Calculations on monoclinic NaAgIn2S4 in C2/m (under an applied pressure of 1 GPa) with HSE06@PBE yield a calculated VBM–CBM gap of 2.0 eV.

With PET-OMat-S (machine-learned potential), we obtain for monoclinic Al2TaSbO8 in Cm a softest optical mode frequency at q = 0 (negative if unstable) of 100.6 cm-1.

With PET-MAD-S 1.6 (machine-learned potential), we obtain for tetragonal La3Sc3In2C2 in P-4m2 a softest optical mode frequency at q = 0 (negative if unstable) of -145.2 cm-1.

Calculations on rhombohedral LiTaF3 in R-3 with PBEsol yield a heat of formation of -2.4 eV atom⁻¹.

Calculations on orthorhombic Mn2Co2N in Cmmm (applied [010]–[100] shear of +1.5%) with PET-OMat-S (machine-learned potential) yield a ΔE vs. the undeformed cell of 0.603 meV per atom and a σ_shear of 1.254 GPa.

With r²SCAN, we obtain for cristobalite-like boron phosphate (uniaxial ε_[110] = -1.5%, ε_⊥ = 0) a conduction-band effective mass of 0.56 m_e.

With PBEsol, we obtain for 2H-LiNbS2 (under an applied pressure of 4 GPa) a calculated lowest direct bandgap of 1.649 eV.

In experiments on TiC (Fm-3m), the formation enthalpy is -183.5 kJ/mol (298 K). With PET-OMat-S (machine-learned potential), we obtain for trigonal titanium monocarbide in P3m1 a heat of formation of 0.1 eV atom⁻¹.

Measurements on unstrained LaAlO3 (R-3c) find a band gap of 5.6 eV (single crystal, optical measurement). Calculations on cubic LaAlO3 in Pm-3m (-0.8% biaxial strain in the (001) plane) with LDA yield a calculated VBM–CBM gap of 3.3 eV.

With PBEsol, we obtain for orthorhombic NiPdSn8 in C222 a volume of 23 A^3/atom.

With r²SCAN, we obtain for tetragonal Fe5Pd2PtNi2 in P4mm a magnetic moment per atom of 1.8 μB/atom.

Calculations on trigonal Ge3C in P3m1 with PBEsol (remark: without LO-TO splitting) yield a highest-frequency Γ mode without LO–TO splitting of 657 cm-1.

With SCAN, we obtain for cubic LaMg3 in Fm-3m a density of states N(E) averaged over approximately E_F ± 0.2 eV of 0.473 states/eV per atom and a mean Fermi velocity ⟨v_F⟩ of 5.933 10⁵ m/s.

Calculations on WMoSSe3 in Cm (-2.4% biaxial strain in the (100) plane) with optB88-vdW (remark: doubtful) yield a conduction-band effective mass of 0.45 m_e.

Calculations on cubic sodium silicide in Fm-3m with PET-MAD-S 1.6 (machine-learned potential) yield a heat of formation of 1.0 eV atom⁻¹.

In experiments on AlTaO4 (alumotantite, Pbcn), the density is 7.47 g/cm³. With PBE, we obtain for AlTaO4 in Cm (Cm order with 50% unlike pairs) a ρ of 5.744 g/cm3 and an average nearest-neighbour interatomic distance of 1.835 angstrom.

Calculations on orthorhombic BSi2N in Pmm2 with AM05 yield a density of states N(E) averaged over approximately E_F ± 0.2 eV of 0.181 states/eV per atom and a mean Fermi velocity ⟨v_F⟩ of 8.173 10⁵ m/s.

Calculations on Cs2NaYCl6 in Fm-3m (at 1.5 GPa) with revPBE (remark: doubtful) yield a directionally averaged hole effective mass (harmonic mean) of 1.720 m_e.

Calculations on a nanosheet of tin(II) selenide (in-plane strain: +2%, biaxial) with PBE (remark: doubtful) yield a longest Se bond length in the first coordination shell of 3.390 angstrom.

With PBE0@PBE, we obtain for cubic potassium hexabromoselenate in Fm-3m (remark: doubtful: the step to a band edge, which was taken from another method's bands, may not hold here) a calculated VBM–CBM gap of 2.9 eV.

With PBEsol, we obtain for rhombohedral ordered GaTe0.5Se0.5 in R-3m (-1% (11-20) biaxial strain) a c of 19.33 angstrom, a ρ of 6.543 g/cm3, an average nearest-neighbour interatomic distance of 2.752 angstrom, a shortest bond length from Te to its first coordination sphere of 2.845 angstrom, a longest Te bond length in the first coordination shell of 2.867 angstrom and a strain perpendicular to the (11-20) plane of 0.948 %.

With r²SCAN, we obtain for rhombohedral Cd4Rh2HgSi in R3m a density of states N(E) averaged over approximately E_F ± 0.2 eV of 0.358 states/eV per atom.

Calculations on cubic Na2InSn in F-43m with PBEsol yield a volume of 26 A^3/atom.

Calculations on PtAg3 in Pnnm with PET-OMat-S (machine-learned potential) yield a G_Hill of 35.77 GPa and an E_Hill of 97.53 GPa.

With r²SCAN, we obtain for trigonal palladium thiophosphate in P-3m1 a conduction-band effective mass of 1.13 m_e.

With PBE, we obtain for TiZr3N4 in Cmmm a heat of formation of -1.7 eV atom⁻¹.

Calculations on CdZnSn2O6 in R3 (R3 order with 46% unlike pairs) with PBEsol0 yield a calculated VBM–CBM gap of 3.3 eV.

Experimentally, Ca3In (Fm-3m) has a = 7.86 Å (Fe3Al type (D0_3)). With PBEsol, we obtain for cubic Ca3In in Fm-3m an a of 7.929 angstrom, a ρ of 3.132 g/cm3, an average nearest-neighbour interatomic distance of 3.433 angstrom, a shortest bond length from In to its first coordination sphere of 3.433 angstrom and a longest In bond length in the first coordination shell of 3.433 angstrom.

Calculations on Fe9PtSn2 in Cmmm with PBEsol yield a magnetic moment per atom of 1.7 μB/atom.

With MACE-MPA-0 (machine-learned potential), we obtain for tetragonal MnFeSi4 in I422 a heat of formation of -0.3 eV atom⁻¹.

Calculations on tetragonal ordered Hf0.5Zr0.25Ti0.25O2 in P-42m (+1.5% [100] uniaxial strain) with PBEsol yield a ΔE vs. the undeformed cell of 2.173 meV per atom and a uniaxial stress (tension positive) of 4.484 GPa.

With revPBE, we obtain for orthorhombic Ag5CuGaSn in Pmm2 (under an applied pressure of 7.5 GPa) a volume of 17 A^3/atom.